DFT results

SnO2 [P213] | DFT (LDA) (remark: doubtful) | mean distance to the nearest neighbour: 1.908 Å | mean distance from the Sn site to its 4 nearest neighbours: 1.920 Å
ZrSnS4, sheet, on the lattice of ZrSnSe4 | hybrid DFT (HSE06) | computed smallest direct gap: 1.548 eV
MoGeSi [Cm] | WC | density of states within about 0.2 eV of the Fermi level: 0.118 states/eV per atom
Hg4S3Se [Pm] | DFT (r2SCAN) | mean distance from the Hg site to its 4 nearest neighbours: 2.600 Å
C2 Ge2 Si3 Zr1 [Amm2, #38], 10 GPa | DFT (PBEsol) | lattice constant a: 3.109 Å | lattice constant b: 5.943 Å | lattice constant c: 12.91 Å | density: 4.799 g/cm³ | mean distance to the nearest neighbour: 2.017 Å | mean distance from the Zr site to its 2 nearest neighbours: 2.126 Å
gallium aluminum phosphide GaAl4P5 [Imm2, #44] | DFT (LDA) (remark: doubtful) | mean electron effective mass: 0.32 m_e
La2 Ni1 Si1 Te6 [P4/mmm, #123], 5 GPa | DFT (r2SCAN) | computed band gap: 0.00 eV
CoV2RuO6 [R3], +1% biaxial strain in the (0001) plane | DFT (r2SCAN) (remark: doubtful) | lattice constant a: 4.979 Å
sodium hydride [Fm-3m, #225] | DFT (PBE) (remark: doubtful; without LO-TO splitting) | highest zone-center phonon frequency: 506 cm-1; vs observed: highest zone-centre phonon = 500.3 cm⁻¹ (powder, zone-centre TO phonon)
Hf1 S2 Se2 V1, 2D form | DFT (PBEsol) | density of states within about 0.2 eV of the Fermi level: 0.458 states/eV per atom | spin polarisation near the Fermi level: 64.90 % | largest spin moment on one atom: 1.018 μB
tin tungsten sulfide SnWS4 [P2/m, #10], 2 GPa | rev-vdW-DF2 | lattice constant a: 5.378 Å | lattice constant b: 3.423 Å | lattice constant c: 6.540 Å | density: 5.948 g/cm³ | mean distance to the nearest neighbour: 2.438 Å | shortest distance from S to its first shell of neighbours: 2.373 Å
intermetallic NbWMo3 [Fmm2, #42], (001) biaxial strain, ε = -1% | DFT (PBEsol) | longest distance from Mo to its first shell of neighbours: 3.201 Å | strain normal to the (001) plane: 0.923 %
LuBiAl2O6 [P4/mmm], at 10 GPa | revPBE | computed band gap: 3.00 eV
Zr4CAs4 [I4/mmm] | DFT (LDA) | computed band gap: 0.00 eV
intermetallic Cu3In [Pm-3m, #221], in the Ag3In lattice | WC+SOC | computed band gap: 0.00 eV
intermetallic Sr2CoAg [Pnma, #62] | DFT (PBE) | lattice constant a: 16.83 Å | lattice constant b: 4.498 Å | lattice constant c: 6.210 Å